Crystal; Space group; Method; Remark; Result; expt.
ferberite (FeWO4); -; PBE; -; calculated least direct gap 0.07 eV; -
Ag2Pd3O8; C2/m; r²SCAN; the magnetic order is undecided; magnetic moment 0.01 μB per atom; -
tetragonal Ca3 La1 Sb1 Te3; P42/mcm, tetragonal; r²SCAN; -; "density 4.74 g/cm³; energy above competing phases 20 meV/atom; cohesive energy 4.25 eV/atom"; -
tetragonal Ag1 Bi1 S2; I41/amd, tetragonal; PBE; -; magnetic moment 0.00 μB per atom; -
2-MnP4; -; r2SCAN+rVV10; -; calculated least direct gap 0.74 eV; MnP4 (monoclinic 8-layer (8L), C2/c): band gap 0.28 eV (single crystal, thermal gap, twice the resistivity activation energy, resistivity vs temperature)
Fe2O3; Pmn21; r2SCAN+U; -; volume 10.7 Å³ per atom; Fe2O3 (R-3c): volume 10.06 Å³/atom (diffraction)
rhombohedral Bi1 Mn3 Rh4; R-3m, rhombohedral; r2SCAN+rVV10; -; volume 15.0 Å³ per atom; -
trigonal Br6 Cr3 F1 Te1; P3m1, trigonal; r2SCAN+rVV10; -; magnetic moment 0.82 μB per atom; -